MgO (space group P3m1) was studied in AM05, where its calculated direct gap E$_g$,dir equals 3.575 eV. As measured, MgO (Fm-3m) has a band gap of 7.77 eV.
Within DFT (r2SCAN), Pb$_3$Hg$_2$S$_3$Te$_2$ (space group No. 160) is found to have a calculated direct gap E$_g$,dir of 0.735 eV.
D022 NbAl$_3$ (space group No. 139) (-0.8% (110) biaxial strain) was studied in SCAN+rVV10, where its calculated electronic band gap equals 0.00 eV. When unstrained NbAl3 (phase not stated) is measured, the band gap is 0 eV (metallic, no gap).
Within DFT (r2SCAN), Hg$_5$Se$_4$Te (space group No. 160) is found to have a V/N of 30.7 Å³ per atom.
YNi$_4$Sn (space group No. 65) was studied in DFT-PBEsol, where its θ$_D$ from the mean sound velocity equals 387.4 K.
InHSe (space group No. 2) was studied in r²SCAN+D3(BJ), where its lattice parameter along the a axis equals 4.025 Å, its cell length b equals 4.025 Å, its lattice parameter c equals 10.54 Å, its density ρ equals 4.374 g/cc and its mean distance to the closest neighbouring atom equals 2.011 Å.
K$_2$SCl$_4$IBr (space group No. 79) was studied in hybrid DFT (HSE06), where its calculated direct gap E$_g$,dir equals 2.574 eV.
SnO2 (space group Ibam) (at 6 GPa) was studied in PET-MAD-S 1.6+D3(BJ) (machine-learned potential) (remark: without LO-TO splitting), where its highest optical phonon frequency at Γ equals 692 cm⁻¹. When SnO2 (P42/mnm) at ambient pressure is measured, the highest zone-centre phonon is 781 cm⁻¹ (Raman).
ZrSn$_3$Se$_8$ (space group No. 10) was studied in DFT (r2SCAN) (remark: doubtful: it includes the strain energy of another functional's geometry), where its formation energy equals -0.68 eV atom⁻¹.
Within DFT (r2SCAN), Zr4PdAg (space group I422) is found to have a near-Fermi-level density of states (DOS, window half-width ≈ 0.2 eV) of 0.984 states/eV per atom.
KF (space group Fm-3m) (-0.8% biaxial strain in the (111) plane) was studied in DD-RSH-CAM, where its calculated direct gap E$_g$,dir equals 12.52 eV. As measured, unstrained KF (rocksalt, Fm-3m) has a band gap of 10.9 eV (80 K, direct, Γ15(3/2)-Γ1 interband threshold, optical absorption).
Within r²SCAN+SOC, NbWMoC$_3$ (space group No. 8) is found to have a V/N of 10.8 Å³ per atom.
Ta2SiC (space group Imm2) (on the lattice of W2SiC) was studied in DFT-PBEsol (remark: without LO-TO splitting), where its highest optical phonon frequency at Γ equals 543 cm⁻¹.
In3Al2Sb5 (space group Cm) was studied in PET-MAD-S 1.6+D3(BJ) (machine-learned potential), where its maximum zone-centre phonon frequency ω$_{max}$ of the modelled cell equals 312.6 cm⁻¹.
PbTa2O6 (space group P4/mmm) was studied in MACE-MPA-0 (machine-learned potential), where its bulk modulus equals 194 GPa.
KMg$_4$Sb$_3$ (space group No. 166) (+2% (0001) biaxial strain) was studied in DFT-PBEsol, where its E$_{strain}$ equals 5.896 meV per atom and its average in-plane stress (tensile positive) equals 1.525 GPa.